According to HSE06 hybrid DFT, K2LiScI2Br4 [#87] has a calculated smallest direct gap of 4.128 eV.
According to TASK, Cd4SSe3 [#160] (-1% biaxial strain in the (0001) plane) has a calculated smallest direct gap of 1.998 eV.
According to optB88-vdW, SrBi2O4 [C2/m] has a calculated smallest direct gap of 2.794 eV.
According to DD-r2SCANH, ScSb2Se2S2Br [#12] (+1% uniaxial strain along [010]) has a calculated smallest direct gap of 2.066 eV.
At the DFT (PBEsol) level, ScIn2N3 [#44] shows a calculated smallest direct gap of 1.180 eV.
At the DFT (PBEsol) level, Cd3MgSe2Te2 [#156] shows a calculated smallest direct gap of 0.483 eV.
At the evGW@r2SCAN level, α-tin selenide shows a calculated smallest direct gap of 1.369 eV. In experiments on it, the smallest direct gap is 1.07 eV (orthorhombic (GeS-type, Pnma), single crystal, 20 K, photoreflectance).
According to HSE06 hybrid DFT, Mg2STe [#160] has a calculated smallest direct gap of 2.325 eV.
At the HSE06+D3(BJ) level, HgGaBr4 [#2] (on the lattice of HgGaCl4) shows a calculated smallest direct gap of 3.450 eV.
According to DD-r2SCANH+SOC, Hf2NbV5S12 [#1] (+3.6% biaxial strain in the (001) plane, other dimensions held) has a calculated smallest direct gap of 1.236 eV.
At the HISS+SOC level, Sr3Lu4O9 [R32] shows a calculated smallest direct gap of 5.462 eV.
At the HSE06 hybrid DFT level, Sr2ZnCdO2Se2 [Cm] (on the lattice of Sr2ZnCdO2Te2) shows a calculated smallest direct gap of 2.431 eV.